According to HSE06 hybrid DFT, a (110)-oriented film of indium phosphide (InP) (about 8 Å thick, with Sb for the outermost P) has a conduction band minimum below the vacuum level of 3.41 eV.
According to PET-OMat-S+D3(BJ) (machine-learned potential), the (010) surface of SnSi2Ge3 (Imm2) (6.1 Å film, hydrogen-capped) has a surface energy referenced to the bulk and molecular H2 of 0.326 J/m2.
According to HSE06@PBE, a sheet of Bi2Sb2SeTe5 (Pm) (2 layers) has a theoretical direct gap Eg,dir of 0.744 eV.
According to TPSS, hexagonal PtSn has an average DOS within approximately ±0.4 eV of the Fermi level of 0.377 states/eV per atom.
At the PBE+D3(BJ) level, a two-dimensional structure of ordered W0.5Mo0.5O2 (Cm) (5 layers) shows an IP of 6.20 eV.
According to r2SCAN meta-GGA, the (010) face of Ge2N4Si (P21/m) (4.5 Å film) has an average nearest-neighbor distance of 1.726 Å, an extent of the slab's atomic coordinates along the surface normal of 3.714 Å and a minimum interatomic distance of 1.613 Å.
According to r2SCAN meta-GGA, GdN (Fm-3m) has a largest local spin magnetic moment μ_spin of 6.795 μ_B. When GdN (Fm-3m) is measured, the ordered moment is 7 μB (film, 79.4 nm, for Gd, SQUID saturation magnetisation).
At the DFT (PBE) level, the (110) face of face-centered cubic cobalt (8.7 Å film) shows an average DOS within approximately ±0.2 eV of the Fermi level of 1.167 states/eV per atom, a spin polarisation in the vicinity of the Fermi level of -73.02 % and a largest local spin magnetic moment μ_spin of 1.849 μ_B.